Simulation summary

crystal, symmetry, case, theory, remark, result, experiment
Mn13Ge2, P-3m1, -, r²SCAN, -, density 6.46 g/cm³; energy above competing phases 42 meV/atom; cohesive energy 3.36 eV/atom; states at Fermi level 0.68 per eV per atom, -
SrY2O4, Pnma, pH: 7, "a Pourbaix diagram (r2SCAN, with tabulated energies of ions and oxides)", -, "driving force to decompose in water at pH 7 and 1.23 V 0.42 eV per atom; share of its atoms other than O and H that dissolve or leave as gas at pH 7 and 1.23 V 100 %; volume of the solids with oxygen that it turns into at pH 7 and 1.23 V, over its own 0.0", -
ordered Mg₀.₅Zn₀.₅SiAs₂, "I4̄, #82", -, HSE, -, volume 22.6 Å³/atom, -
Zr(HPO₃)₂, "P3̄m1, #164", -, HSE, -, calculated band gap 6.07 eV, -
CaU2O6, Immm, (013) surface, r²SCAN, -, surface energy 0.78 J/m2, -
L11 PdAg, R-3m, -, r²SCAN, -, shear modulus 48 GPa; Young's modulus 129 GPa, -
4H-SiC, -, (0001) facet, r²SCAN, may be polar, surface energy 4.30 J/m2, SiC (phase not stated): mean surface energy = 2.8 J/m² (ceramic)
Ga8O5(BO4)(BO3)3, Cm, -, DD-r2SCANH with spin-orbit coupling, -, excess of the least direct gap over the band gap by DD-r2SCANH 0.02 eV, -